At the r2SCAN+SOC level, a (101̄0)-oriented hexagonal Hf₂TiAl₃ surface (P6₃/mmc) (9.2 Å slab) (remark: doubtful: it includes the strain energy of another functional's geometry) shows a surface energy of 1.8 J/m².
At the HSE12 level, the (110) face of tetragonal MnN (manganese mononitride) (I4/m) (10.5 Å slab) shows an ionization potential of 5.9 eV.
According to LDA, hexagonal HfTiAsP (P6̄m2) (remark: doubtful: it includes the strain energy of another functional's geometry) has an energy of formation of -1.2 eV per atom.
At the optB86b-vdW level, a phosphorus dopant on an antimony site (P_Sb) (site 1 of 2) in tetragonal Zr₂TiNi₄Sb₄ (I4̄2m) (on 1 of 12 sublattice sites) shows a substitution energy of 0.0 eV.
According to PBEsol, a (100)-oriented tetragonal Pd₂CuIn surface (I4/mmm) (8.1 Å slab) has a work function of 4.6 eV.
According to LDA, a sheet of Sn2SSe (Pmc21) (3 layers) has a cleavage energy of 0.4 J/m².
According to GAM, Si substituting for As (site 1 of 2) in Al2PAs (C222) (1 in 12) (remark: doubtful: it includes the strain energy of another functional's geometry) has a substitution energy of 2.1 eV.
At the PBEsol level, orthorhombic FeVO₄ (iron vanadate) (Imma) shows a largest spin moment on one atom of 3.525 μB. Measurements on FeVO4 (P-1) find an ordered moment of 4.51 μB (for Fe, the largest of three sites, along the ellipse's major axis, at 2 K, by neutron diffraction).